Simulation summary

Compound  Symmetry  System  Theory  Remark  Magnetic moment [μ_B/atom]  lab value
Mn2Ge  P63/mmc  -  DFT-r2SCAN  -  1.95  -
BaAg2IrF8  P2/m  (100) plane strained biaxially by +4.5%, remaining dimensions unchanged  DFT-HSE06  -  0.08  -
TaNbCo4  P-3m1  P-3m1 order with 38% unlike pairs  HSE12s  -  1.60  -
BaFeRhO6  P312  -  DFT-PBEsol  doubtful  0.12  -
CeIrSn3  I4mm  -  MS1  -  0.21  -
MnRuSi  Cm  -  v2-sregTM  -  0.00  -
NbMn3Ga2C2  P3m1  spin-polarized, FM  SOGGA  -  0.62  -
HfTiV2Se2Te6  P1  -  r2SCAN+D3(BJ)  -  0.24  -
Ti4CoAu8Al3  P4/mmm  at 8 GPa  HSEsol  -  0.36  -
Co2Al  P63/mmc  -  DFT-r2SCAN  -  0.96  -
Tl2MoBr5I  I4mm  -  DFT-PBEsol  -  0.22  -
Mn3NbZn8  P3m1  under 10 GPa  DFT-PBEsol  -  0.56  -
Mg2HfZrCo2Ga2  P-4m2  in the unit cell of Mg2HfZrRh2Ga2  DFT-r2SCAN  -  0.35  -
PtNi7  P-6m2  +1.2% equibiaxial strain in (0001)  DFT-r2SCAN  -  0.72  -
Fe3Sn  P63/mmc  +1% [1-100] uniaxial strain  HISS  doubtful: the cells may be in different spin or electronic states, so their differences needn't come from the stated change  2.12  Fe3Sn (P63/mmc): net moment = 1.7 μB/atom (at 2 K, by SQUID magnetometry, on a single crystal)
CoIr4Zn  P4/mmm  -  vdW-DF2  -  0.22  -